[BEEF-vdW] MgAgSn [I4/mmm, #139]: density of states within about 0.4 eV of the Fermi level = 0.370 states/eV per atom
[DFT-PBEsol] FeN₂ [Pnnm, #58], (010) surface plane, 6.8 Å film: surface energy = 2.10 J/m²
[DFT-HSE06] SrInSn₄ [Immm, #71], (010) surface plane, 14.0 Å film: work function = 4.04 eV
[r²SCAN+rVV10] 211 MAX phase Ta₂AlC, Ir substitutional on Ta (Ir_Ta), 1 in 16: substitution energy = 2.19 eV
[optPBE-vdW] LiLa2SbO6 [P21/c], (010) surface, 11.5 Å film (remark: doubtful: it includes the strain energy of another functional's geometry): surface energy = 1.28 J/m²
[DFT-r2SCAN] Pt₂NiGe₄ [R-3m, #166], neutral Ge monovacancy (V_Ge) (6-fold site), 28-atom cell: mean outward shift of the defect site's first shell of neighbours = 0.097 Å, largest shift of a host atom = 0.120 Å
[DFT-HSE06] Ag2SeO3 [P21/c]: theoretical widest gap near the Fermi level = 3.431 eV, theoretical gap between filled and empty levels = 3.431 eV; vs experiment: band gap = 3.72 eV (powder, diffuse reflectance)
[DFT-PBEsol] NbRu3Ni2Al4 [Amm2]: formation energy = -0.60 eV per atom
[PET-OMat-S+D3(BJ) (machine-learned potential)] Ga₃Al₂As₄Sb [Cm, #8], neutral Al monovacancy (V_Al) (site 1 of 2), 30-atom cell, from the pure elements: formation energy = 2.90 eV
[MACE-MPA-0 (machine-learned potential)] Cu₈GaSi₂ [Immm, #71]: elastic Debye temperature = 328.4 K
[DFT-r2SCAN] Sr₃Mn₂FeO₉ [P3m1, #156], Sc substitutional on Sr (Sc_Sr) (site 2 of 3), 1 in 9 (remark: doubtful): spin polarisation near the Fermi level = 70.88 %
[SCAN+rVV10] Y₈C₃N [R-3m, #166], Hf substitutional on Y (Hf_Y) (next to 2 C and 1 N), 12.5% Hf: density of states within about 0.4 eV of the Fermi level = 0.715 states/eV per atom
[DFT-r2SCAN] In₃Ga₂P₂As₃ [Cm, #8], Se substitutional on P (Se_P) (next to 2 Ga and 2 In), 1 in 6: substitution energy = 0.35 eV
[SevenNet-l3i5 (machine-learned potential)] RuCoGa₂ [Fm-3m, #225], (110) surface plane, 8.3 Å film: surface energy = 1.44 J/m²
[DFT-r2SCAN] InGa₂AlAs₄ [P-42m, #111], Sn substitutional on In (Sn_In), 1 in 4: substitution energy = 1.47 eV
[r²SCAN+SOC] Rh3BSn [I4/mcm], (100) surface, 8.6 Å film: work function = 4.36 eV
[DFT-r2SCAN] NbMo₄Cr [P4/mmm, #123], (101) surface plane, 11.8 Å film: mean distance to the nearest neighbour = 2.598 Å, distance between the film's outermost nuclei = 10.53 Å, shortest distance between two atoms = 2.390 Å
[r²SCAN+SOC] Si₇Ge₃Sn₄ [P1, #1], Ga substitutional on Sn (Ga_Sn) (next to 1 Si and 3 Sn), 1 in 8: theoretical gap between filled and empty levels = 0.000 eV
[DFT-HSE06] ordered Sn₀.₁Ge₀.₈Si₀.₁ [R3m, #160]: density of states within about 0.4 eV of the Fermi level = 0.021 states/eV per atom
[r²SCAN+rVV10] CoTeBr [C2/m, #12], two-dimensional (2D) nanosheet, 1 layer: cleavage energy = 0.30 J/m²
[DFT-r2SCAN] Pb₂AsI [R3m, #160], neutral native As interstitial (Asᵢ), 28-atom cell: density of states within about 0.4 eV of the Fermi level = 0.124 states/eV per atom
[r²SCAN+SOC] V₆PtGa [Pm-3, #200]: density of states within about 0.4 eV of the Fermi level = 1.105 states/eV per atom
[r²SCAN+rVV10] SnSi3 [P1] (remark: doubtful: it includes the strain energy of another functional's geometry): energy of mixing from Si and Sn in the P43212 structure = 94.77 meV/atom
[PBEsol+DMFT] CoSn [Pm-3m, #221]: largest lasting moment of a d shell in the paramagnet = 0.347 μB, largest instantaneous moment of a d shell = 1.351 μB, mass enhancement of the quasiparticles = 1.601
[r²SCAN+SOC] Hf₃Ti₄N₇ [R3m, #160], O substitutional on N (O_N) (site 1 of 7), 14.3% O: density of states within about 0.4 eV of the Fermi level = 0.406 states/eV per atom
[DFT-PBEsol] TiP4 [Cmmm]: theoretical band gap = 0.00 eV
[DFT (LDA)] Zr₂Co₂Sn [Cmmm, #65], (110) surface plane, 7.4 Å film: density of states within about 0.2 eV of the Fermi level = 0.756 states/eV per atom
[DFT (LDA)] TaVSi [Pnma], (001) surface, 11.8 Å film (remark: doubtful: it includes the strain energy of another functional's geometry): surface energy = 3.29 J/m²
[DFT-r2SCAN] W₇Co₆ [R-3m, #166], (10-11) surface plane, 8.1 Å film: theoretical band gap = 0.00 eV
[DFT-r2SCAN] Ga₈N₇P [Cm, #8], neutral Ga monovacancy (V_Ga) (site 3 of 6), 32-atom cell (remark: doubtful): net spin moment of the cell = 0.125 μB, largest spin moment on one atom = 0.008 μB
[vdW-DF2] K₂CoV₂O₇ [P-42₁m, #113], F substitutional on O (F_O) (next to 2 V), 1 in 14: net spin moment of the cell = 5 μB, largest spin moment on one atom = 2.444 μB
[DFT-PBEsol] W8Cr [I4/mmm], neutral W vacancy (14-fold site), 27-atom cell: density of states within about 0.4 eV of the Fermi level = 0.586 states/eV per atom